- Co [#225], (001) face, 5.3-Å-thick slab: EAM (force field) surface energy 2.75 J/m2; vs lab value: Co (Fm-3m): mean surface energy = 2.282 J/m² (high temperature, near melting point)
- Al2NP [P3m1]: DFT-PBE (remark: doubtful) shear modulus (Hill average) 56.43 GPa, Young's modulus (Hill average) 144.8 GPa, elastic constant C11 178.7 GPa, elastic constant C12 75.88 GPa, elastic constant C13 64.00 GPa, elastic constant C33 241.9 GPa
- PtCu [C2/m], (100) surface, 14.6 Å film: DFT-PBEsol surface energy 2.18 J/m2
- rock-salt ScN [#225]: DFT (LDA) volume 10.9 Å³/atom; vs lab value: volume = 11.46 Å³/atom (diffraction)
- Sr2ZnP2 [C2/c], Si substituting for P, 1 in 12: revPBE net spin moment of the cell 0.966 μB, largest spin moment on one atom 0.493 μB
- Zr6CN5 [#12], (100) face, 9.7-Å-thick slab: DFT (LDA) density of states within about 0.2 eV of the Fermi level 0.366 states/eV per atom
- L10-ordered MnGa: DFT-PBE volume 13.5 Å³/atom
- ordered GeAs0.5P0.5, Si replacing As (site 3 of 3) in a sheet, Si doping level: 16.7%: PBE+D3(BJ) (remark: doubtful) ionization energy 5.24 eV
- CsBrF [#139]: DFT-PBEsol volume 30.0 Å³/atom
- half-Heusler ScAuSn [#216], (110) face, 9.2-Å-thick slab: DFT-HSE06 electron affinity 3.87 eV
- LaB6 [#221]: DFT-PBE density of states within about 0.4 eV of the Fermi level 0.118 states/eV per atom
- SiO2 [#141], Ag replacing Si, 1 out of 10: PBE+D3 net spin moment of the cell 1 μB, largest spin moment on one atom 0.367 μB